PET-OMAD-S (machine-learned potential) run on Pb6Ge3Si5 (R3m) finished: volume = 28.6 Å³ per atom
optB88-vdW run on W4PtS10 (#12) (remark: doubtful: it includes the strain energy of another functional's geometry) finished: E_f = -0.82 eV/atom
DFT (r2SCAN) run on Pb7SSe4Te2 (#166), +0.8% uniaxial strain along [11-20] finished: volume = 30.6 Å³ per atom
hybrid DFT (HSE06) run on CuAgB2Se4 (#82), +1.5% biaxial strain in the (001) plane, other dimensions held finished: computed direct band gap = 2.700 eV, E_strained − E_unstrained = 4.674 meV atom⁻¹, average in-plane stress (tensile positive) = 2.698 GPa
DFT (PBEsol) run on CaMoO4 (#125) finished: volume = 12.6 Å³ per atom [experimental value: CaMoO4 (I41/a): volume = 12.98 Å³/atom (diffraction)]
hybrid DFT (HSE06) run on ferroelectric LiTaO3 (R3c) finished: E_f = -2.83 eV/atom [experimental value: formation enthalpy = -1416 kJ/mol (rhombohedral, powder, 298 K, oxide melt solution calorimetry with thermochemical cycle)]
DFT (r2SCAN) run on Mo2Ru3 (#156) finished: volume = 14.4 Å³ per atom
hybrid DFT (HSE06) run on Sn4SbAs2 (#5) finished: electronic DOS in a window of about ±0.4 eV centered on the Fermi energy = 0.368 states/eV per atom
r²SCAN+rVV10 run on HfMnSb (P4/nmm), on the lattice of TiMnSb finished: computed E_gap = 0.00 eV
DFT (PBEsol) run on Fe3Ni5 (P4/mmm), at 9 GPa finished: volume = 10.2 Å³ per atom
DFT (r2SCAN) run on Ag2CoSiTe4 (#121), +1.6% biaxial strain in the (001) plane (remark: doubtful: the gap is so narrow that the bands may be crossed or inverted) finished: computed E_gap = 0.03 eV
DFT (PBEsol) run on YNiGe2 (#63), +3% biaxial strain in the (010) plane, other dimensions held finished: electronic DOS in a window of about ±0.2 eV centered on the Fermi energy = 0.414 states/eV per atom, E_strained − E_unstrained = 19.72 meV atom⁻¹, average in-plane stress (tensile positive) = 5.888 GPa
rVV10 run on C6H6IP (P21/m), -2.4% uniaxial strain along [010], other dimensions held finished: directionally averaged hole effective mass (harmonic mean) = 2.606 m_0, E_strained − E_unstrained = 0.465 meV atom⁻¹, uniaxial normal stress (compression negative) = -0.488 GPa
PET-OMAD-S (machine-learned potential) run on Al4Si2SeS (#39) finished: transverse elastic wave velocity in the polycrystal = 3.421 km s⁻¹, Debye temperature derived from elastic moduli = 402.9 K
hybrid DFT (HSE06) run on HfGeO4 (#65), -3.6% biaxial strain in the (100) plane, other dimensions held finished: computed E_gap = 3.68 eV
AM05 run on In2Al4As5Sb (#156) finished: computed E_gap = 0.36 eV